1. PbCl2-type barium chloride: r2SCAN, of the electrons alone birefringence 0.014, index of refraction 1.762; vs experiment: refractive index = 1.73 (α, at 589 nm)
2. CaZnSn (P6_3mc, #186): r2SCAN+rVV10 volume per atom 23 Å³ per atom; vs experiment: volume = 23.86 Å³/atom (diffraction)
3. Li5Ir2GaSi2 (R-3m): r2SCAN meta-GGA magnetization M 0.0 μ_B/atom
4. CuGe2P2 (I41/amd), compare: mixture: DFT-LDA LDA equilibrium volume 18.67 Å³ per atom, E_form calculated within the LDA -0.051 eV/atom
5. NaPH2S4 (Fdd2): DD-r2SCANH DD-r²SCANH direct–fundamental gap difference Eg,dir − Eg 0.12 eV
6. CuAs2Cl (R3m): r2SCAN meta-GGA ρ 4.63 g/cm^3, energy above the lowest-energy combination of other phases -16 meV atom⁻¹, cohesion energy 3.09 eV/atom
7. PdAgH2 (R-3m, #166): DFT (PBEsol) ρ 9.14 g/cm^3, total DOS at the Fermi energy 0.14 per eV per atom
8. SnS (Pnma): HSE06+D3 calculated min. direct gap 1.21 eV, calculated fundamental gap including spin–orbit effects 0.90 eV, ρ 5.43 g/cm^3, energy above the lowest-energy combination of other phases -102 meV atom⁻¹; vs experiment: smallest direct gap = 1.28 eV (orthorhombic puckered-layer (Pmcn), 300 K, polarized reflection/transmission), band gap = 1.1 eV (orthorhombic, approximate), density = 5.08 g/cm³ (288 to 298 K)
9. zinc cyanamide (ZnCN2) (Cmc2_1, #36), temperature: 300: r2SCAN meta-GGA lattice contribution to the thermal conductivity at 300 K, maximized over direction (Boltzmann equation, r2SCAN functional) 14.69 W/m·K, κ_lat along the lowest-conductivity axis (T = 300 K, r²SCAN) 9.74 W/m·K, κL,max/κL,min (r2SCAN, 300 K) 1.5, Tr(κL)/3 of the isotopically pure material at 300 K (BTE, r2SCAN functional) 12.47 W/m·K, average relative linewidth ⟨Γ/ω⟩ at 300 K from the r2SCAN phonon Boltzmann equation 1.8 %, coherence fraction κC/(κP + κC) at 300 K from r2SCAN BTE calculations 1 %
10. Li2Ca3Al7 (R-3m, #166): DFT (PBEsol) ω_log 23.0 meV, λ × mean-squared phonon energy 232 meV²
11. CsCu2Br3 (Cmcm, #63): r2SCAN+rVV10 E_form -0.9 eV/atom
12. YSeI (Pmmn, #59): r2SCAN meta-GGA ⟨mh*⟩ parallel to the layers (r²SCAN) 0.87 m₀
13. SrCaHg2 (Fm-3m): r2SCAN meta-GGA ratio of the second-largest to the largest principal plasma energy 1
14. Fe2C (Pnnm): r2SCAN meta-GGA square root of the Fermi-surface average of v_F² 3.19 10⁵ m/s, majority-minus-minority spin difference in the squared Drude plasma frequency Δ(ω_p²) -1.9 eV²
15. rhombohedral double perovskite Ba2BiTaO6, gap: HSE06, wavelength: 589, thickness: 500: PBE with spin-orbit coupling, by independent particles and with the shift to HSE06's gap, where absorption reaches 1 per μm photon energy at which the absorption coefficient reaches 1 μm⁻¹ with spin-orbit coupling 3.09 eV
16. Bi2ThO3S2 (P4/nmm, #129): HSE06 hybrid DFT calculated band gap 1.3 eV